First-principles data

Heusler AlMn2V (Fm-3m, no. 225) was studied in MS2, where its volume equals 12.1 Å³/atom. Within r²SCAN+D4, Heusler GeLiPd2 is found to have a volume of 13.6 Å³/atom. vacancy-ordered double perovskite Br6Cs2Te was studied in revPBE, where its volume equals 46.5 Å³/atom. In the lab, it shows a volume of 35.85 Å³/atom (diffraction). Sn2P2S6 (Pc) was studied in rVV10, where its ΔEf equals -0.41 eV per atom. AlCCr2 MAX phase (P63/mmc, no. 194) was studied in r²SCAN+rVV10, where its isotropic shear modulus equals 137 GPa, its Young's modulus (isotropic average) equals 323 GPa, its polycrystalline Poisson's ratio ν equals 0.184, its C11 equals 353 GPa, its C12 equals 66.0 GPa and its C13 equals 85.5 GPa. In experiments on it, the shear modulus is 116 GPa (sample of density 5.1 g/cm3), the Young's modulus is 288 GPa and the Poisson's ratio is 0.2. hexagonal B2Co3Lu (P6/mmm, no. 191) was studied in PBE+D3, where its volume equals 10.3 Å³/atom. In the lab, B2Co3Lu (P6/mmm) shows a volume of 10.77 Å³/atom (diffraction). Within optB86b-vdW, eskolaite (Cr2O3) is found to have a ΔEf of -2.15 eV per atom. As measured, Cr2O3 (R-3c) has a formation enthalpy of -1139.7 kJ/mol (298 K). orthorhombic CuO4S (Pnma, no. 62) was studied in r2SCAN meta-GGA, where its calculated band gap Eg equals 1.15 eV. Within revPBE, cubic S4TaTl3 (I-43m, no. 217) is found to have a volume of 32.2 Å³/atom. When S4TaTl3 (I-43m) is measured, the volume is 28.20 Å³/atom (diffraction). Within optB86b-vdW, CeRu4Sb12 (Im-3) is found to have a local spin moment on Ce of 0.00 μB. delafossite CrCuO2 was studied in revPBE+D3 (remark: in its own antiferromagnetic order), where its magnetic moment equals 0.00 μB/atom. Within PBE0, monoclinic BiCsGeS4 (P21/c, no. 14) is found to have an a-axis length of 6.697 Å, a cell length b of 7.067 Å, a c of 19.449 Å and a lattice angle β of 111.93 deg. Nb2AlC MAX phase (P63/mmc) was studied in B3LYP, where its ΔEf equals -0.61 eV per atom. Within r²SCAN+D4, chalcopyrite-type GeP2Zn is found to have an a-axis length of 5.427 Å and a c of 10.691 Å. In the lab, GeP2Zn (I-42d) shows a = 5.463, c = 10.74 Å (chalcopyrite, 298 K). C15 Cr2Nb (Fd-3m, no. 227) was studied in r²SCANh, where its local spin moment on Nb equals 0.01 μB and its local spin moment on Cr equals 0.11 μB. monoclinic H2Mg7O16Si4 (C2, no. 5) was studied in r²SCANh, where its B0 equals 150 GPa. Experiment gives Mg1.75SiH0.5O4 (alloy, hydrous wadsleyite, Imma) a bulk modulus of 153 GPa (single crystal, 298 K, K0' fixed at 4, X-ray diffraction).